Calculated properties

Within WC, the (11-20) face of Co-Ni-Cu compound Co4NiCu2 (space group R3m) (4.9 Å film) (remark: doubtful: it includes the strain energy of another functional's geometry) is found to have a surface energy γ of 2.8 J/m2.
The (100) face of In-Au-Sn compound InAu3Sn (space group Pmmn) (11.1 Å film) was studied in PBEsol, where its surface energy γ equals 0.7 J/m2.
The (110) surface of TiPtGe2 (space group Pmc21) (8.9 Å film) was studied in r²SCAN (remark: doubtful: the cells may differ in a second way, such as a distortion that only some of them made, so their differences needn't come from the stated change), where its WF equals 4.5 eV.
Within r²SCAN, CuGeP2 (110) (space group I-42d) (3.7 Å film) is found to have a WF of 5.4 eV.
Within HSE06, ZrPtSi (space group P63mc) is found to have a density of electronic states g(E) within roughly 0.4 eV on either side of the Fermi level of 0.199 states/eV per atom.
Within r²SCAN+SOC, the (001) face of Sr-La-Au compound SrLaAu3 (space group Cmcm) (9.1 Å film) (remark: doubtful: it includes the strain energy of another functional's geometry) is found to have a surface energy γ of 0.9 J/m2.
A neutral missing sulfur atom (V_S) (next to 1 Al, 2 Cr and 1 Zn) in ZnCrAlS4 (zinc chromium aluminum sulfide) (space group Imma) (28-atom cell) was studied in HISS, where its calculated largest Eg near the Fermi energy equals 1.431 eV, its calculated electronic gap between occupied and empty levels equals 1.431 eV, its total magnetization of the cell equals 12 μ_B and its maximum spin magnetic moment on a single atom equals 3.081 μ_B.
A manganese-on-nickel substitution (Mn_Ni) in L12 InNi3 (4.17% Mn) was studied in r²SCAN, where its cell length a equals 3.710 Å, its doped-site bond distance d_avg, averaged over the 12 nearest neighbours equals 2.641 Å and its relative change in volume per atom equals 0.918 %.
The (101) face of Ti-Fe-Rh compound Ti4FeRh (space group P4/mmm) (11.4 Å film) was studied in BEEF-vdW (remark: doubtful: it includes the strain energy of another functional's geometry), where its surface energy γ equals 2.3 J/m2.
rutile SnO2 (101) (5.3 Å film) was studied in r²SCAN, where its ionisation energy equals 7.6 eV. Experimentally, SnO2 (P42/mnm) has an ionisation energy of 7.9 eV.
Within r²SCAN, η-Sn4Au (space group Ccce) is found to have a formation enthalpy of 0.0 eV/atom. In the lab, Sn4Au (Aea2) shows a formation enthalpy of -39.5 kJ/mol (solution calorimetry).
A neutral manganese self-interstitial (Mn_i) in CaMnF6 (calcium manganese fluoride) (space group R-3) (32-atom cell) was studied in DD-RSH-CAM, where its calculated electronic gap between occupied and empty levels equals 3.558 eV, its total magnetization of the cell equals 19 μ_B and its maximum spin magnetic moment on a single atom equals 4.437 μ_B.
Se substituting for S in Zr2S (space group P-3m1) (1 in 9) was studied in PBEsol, where its ΔE_sub equals 1.2 eV.
Cr3C2 (chromium carbide) (space group Cmcm) was studied in OFR2, where its density of electronic states g(E) within roughly 0.4 eV on either side of the Fermi level equals 0.784 states/eV per atom.
Within HSE06, a silver-on-mercury substitution (Ag_Hg) in HgGeF6 (space group R-3) (1 in 4) is found to have a calculated electronic gap between occupied and empty levels of 2.272 eV, a total magnetization of the cell of 1 μ_B and a maximum spin magnetic moment on a single atom of 0.744 μ_B.
Within PBEsol, a neutral Pd-on-Ge antisite in Ca3PdGa3Ge2 (space group P31m) (54-atom cell, from the pure elements) is found to have an E_form of -0.2 eV.
A two-dimensional structure of CaPS3 (space group R-3) (4 layers) was studied in HSE06+D3, where its ionisation energy equals 7.5 eV.
the Zr-Mn-Rh compound ZrMnRh2 (space group Fm-3m) was studied in HSE06, where its net spin moment equals 1.3 μB/atom.
Within r²SCAN, the Ta-W-Co compound TaWCo3 (space group Cc) is found to have a density of electronic states g(E) within roughly 0.4 eV on either side of the Fermi level of 0.785 states/eV per atom and an excess enthalpy over a mechanical mixture of Fdd2 Ta2Co3 and Fdd2 W2Co3 of -7.165 meV/atom.
Within r²SCAN, a neutral missing aluminum atom (V_Al) in Sc-Ag-Cu-Al compound Sc4AgCu2Al (space group R-3m) (32-atom cell) is found to have a density of electronic states g(E) within roughly 0.4 eV on either side of the Fermi level of 0.782 states/eV per atom.
ordered Ba0.5Sr0.5Al (100) (space group Cmcm) (9.0 Å film) was studied in r²SCAN, where its density of electronic states g(E) within roughly 0.2 eV on either side of the Fermi level equals 1.157 states/eV per atom.
ordered Hf0.2Ti0.8C (space group R-3m) was studied in r²SCAN+SOC, where its density of electronic states g(E) within roughly 0.4 eV on either side of the Fermi level equals 0.139 states/eV per atom.
ordered CdS0.8Se0.2 (100) (space group I-4) (18.6 Å film) was studied in SOGGA, where its CBM depth below vacuum equals 5.0 eV.
A silicon-on-gallium substitution (Si_Ga) in Cr-Ir-Ga compound CrIrGa2 (space group Fm-3m) (1 in 16) was studied in r²SCAN+rVV10 (remark: doubtful: it includes the strain energy of another functional's geometry), where its ΔE_sub equals 0.3 eV.